DFT results

With MACE-MPA-0 (machine-learned potential), we obtain for tetragonal Al1 As2 Br2 V1 (space group I-4m2) an atomic volume of 23.0 Å3/atom.

Calculations on cubic perovskite NdCoO3 (space group Pm-3m) with SevenNet-0 (machine-learned potential) yield an atomic volume of 11.0 Å3/atom. When it is measured, the volume is 10.72 Å³/atom (diffraction).

Calculations on trigonal Ag1 I3 Na2 (space group P-3m1) (+1.6% biaxial strain in the (0001) plane) with PBEsol yield an atomic volume of 31.1 Å3/atom.

With GFN1-xTB (tight binding), we obtain for hexagonal ordered W0.5Mo0.5S2 (space group P-6m2) (remark: doubtful: it relaxed to a cell whose proportions differ from the given one's by over 8%) an atomic volume of 17.3 Å3/atom.

With PBE, we obtain for monoclinic H2 K1 O3 P1 S1 (space group Cm) (+3% biaxial strain in the (100) plane) an atomic volume of 15.7 Å3/atom. In experiments on unstrained H2 K1 O3 P1 S1 (Cm), the volume is 14.40 Å³/atom (293 K, diffraction).

Calculations on rhombohedral Ba2 La1 O6 Sb1 (space group R-3) (-1% biaxial strain in the (0001) plane) with PET-OMat-S (machine-learned potential) yield an atomic volume of 16.5 Å3/atom.

With SevenNet-0 (machine-learned potential), we obtain for tetragonal ordered Mg0.5Zn0.5O (space group P-4m2) an atomic volume of 12.4 Å3/atom.

With PBE, we obtain for trigonal Ag1 B2 C2 Li1 (space group P-3m1) an atomic volume of 8.9 Å3/atom.

With PBEsol, we obtain for orthorhombic B2 Co1 Ni3 (space group Fmm2) (-1% uniaxial strain along [001]) an atomic volume of 8.4 Å3/atom.

Calculations on hexagonal N1 Zr1 (space group P6_3/mmc) with TPSS yield an atomic volume of 14.2 Å3/atom. When N1 Zr1 (Fm-3m) is measured, the volume is 11.99 Å³/atom (diffraction).

Calculations on CdZn2S3 (space group P63mc) with r2SCAN yield an atomic volume of 21.4 Å3/atom.

With rev-vdW-DF2, we obtain for SnMoSe4 (space group P3m1) an atomic volume of 23.4 Å3/atom.

Calculations on NiCu2Al (space group F-43m) (at 6 GPa) with r2SCAN yield an atomic volume of 11.3 Å3/atom.

With PBEsol, we obtain for cubic ordered Al0.75Ga0.25Bi (space group P-43m) (+1% biaxial strain in the (001) plane) an atomic volume of 32.2 Å3/atom.

Calculations on orthorhombic ordered TiSi0.5Ge1.5 (space group C222) (+1% biaxial strain in the (001) plane) with PBEsol yield an atomic volume of 15.3 Å3/atom.

With PET-OMat-S (machine-learned potential), we obtain for monoclinic Cd1 Si1 Te4 Zn1 (space group C2) an atomic volume of 33.7 Å3/atom.

With PBE, we obtain for tetragonal Ag1 Au1 Cu2 (space group P4/mmm) (remark: doubtful: it relaxed to a cell whose proportions differ from the given one's by over 8%) an atomic volume of 14.9 Å3/atom.

Calculations on trigonal Al1 Cu1 Ni1 (space group P3m1) with MACE-MPA-0 (machine-learned potential) yield an atomic volume of 12.4 Å3/atom.

Calculations on Pd (space group Fm-3m) with PBEsol yield an atomic volume of 14.5 Å3/atom. In the lab, Pd (Fm-3m) shows a volume of 14.71 Å³/atom (diffraction).

Calculations on double perovskite Ba2ScTaO6 with r2SCAN yield an atomic volume of 14.0 Å3/atom.

Calculations on cubic F1 Tl1 (space group Pm-3m) with PET-MAD-S 1.6 (machine-learned potential) yield an atomic volume of 18.9 Å3/atom. Measurements on F1 Tl1 (Pma2) find a volume of 20.52 Å³/atom (diffraction).

Calculations on tetragonal ordered Ge0.5Si0.5S2 (space group I-4) with PET-OMat-S (machine-learned potential) yield an atomic volume of 24.5 Å3/atom.

With LDA, we obtain for tetragonal N5 Nb2 Ti3 (space group I4/mmm) (+1% uniaxial strain along [100]) an atomic volume of 9.8 Å3/atom.

With GFN1-xTB (tight binding), we obtain for InGa2N3 (space group Cmc21) (-1% uniaxial strain along [100]) an atomic volume of 14.1 Å3/atom.